Simulation summary

Compound	Symmetry	Case	Theory	Remark	Highest-frequency Γ mode without LO–TO splitting [cm^-1]	expt.
Cu3 Ru1 Ti4	P4mm, No. 99	-	DFT-r2SCAN	without LO-TO splitting	295	-
Br1 I1 O1 Sr2	Ima2, No. 46	-1.5% biaxial strain in the (100) plane	DFT-r2SCAN	without LO-TO splitting	464	-
Bi1 O2 Y2	I4/mmm, No. 139	-	DFT-r2SCAN	without LO-TO splitting	537	-
Au1 Pd3	I4/mmm, No. 139	-	DFT-HSE06	without LO-TO splitting	195	-
bismuth vanadate (BiVO4)	I41/a, No. 88	on the lattice of InVO4	DFT-HSE06	without LO-TO splitting	925	unstrained BiVO4 (monoclinic scheelite (clinobisvanite), C2/c): highest zone-centre phonon = 826 cm⁻¹ (powder, Raman spectroscopy)
F6 Y1 Zr1	Fm-3m, No. 225	+1.5% uniaxial strain along [110]	DFT-PBEsol	without LO-TO splitting	534	-
Ag1 Cd1 La1 Sb2	P3m1, No. 156	at 4 GPa	DFT-PBEsol	without LO-TO splitting	165	-
Y2Mn2CoNiGe4	C222	-	DFT-PBEsol	without LO-TO splitting	301	-
Ge1 Si2 V1 W2	Cmmm, No. 65	-	DFT-PBEsol	without LO-TO splitting	416	-
Ag1 Pt1 Ti4	P4/mmm, No. 123	-	MACE-MPA-0 (machine-learned potential)	without LO-TO splitting	301	-
famatinite InGa3As4	-	-	DFT-PBEsol	without LO-TO splitting	263	-
Cr1 F6 Y1	R-3, No. 148	-	DFT-PBEsol	without LO-TO splitting	641	-
LiYAuGa	F-43m	-	WC	without LO-TO splitting	336	-
laurite (ruthenium disulfide)	-	-	DFT-r2SCAN	without LO-TO splitting	430	-
Au1 La1 Pd1 Ti2	I4mm, No. 107	-	DFT-PBEsol	without LO-TO splitting	247	-
InAl5As3P3	P3m1	-	DFT-PBEsol	without LO-TO splitting	452	-